First-principles data

Crystal, Space group, Case, experimental value, Method, Result
TaNbC2, "R-3m, No. 166", -, -, PBE, density of states within about 0.2 eV of the Fermi level 0.334 states/eV per atom; mean Fermi velocity 7.526 10⁵ m/s
monoclinic ZrO2, -, (001)-plane biaxial strain: -1.5%, "ZrO2 (monoclinic (baddeleyite), P21/c): a = 5.145, b = 5.208 Å (on the paper's own axes); unstrained ZrO2 (monoclinic, P21/c): density 5.73 g/cm³", PBE, lattice constant a 5.114 Å; lattice constant b 5.166 Å; lattice constant c 5.449 Å; density 5.758 g/cm³; mean distance to the nearest neighbour 2.073 Å; shortest distance from Zr to its first shell of neighbours 2.034 Å
ReRh, "P4/mmm, No. 123", +1% [110] uniaxial strain, -, PET-OMAD-S (machine-learned potential), volume 14.0 Å³ per atom
SiZr3O8, "Pmmm, No. 47", -, -, PBE, calculated smallest direct gap 1.466 eV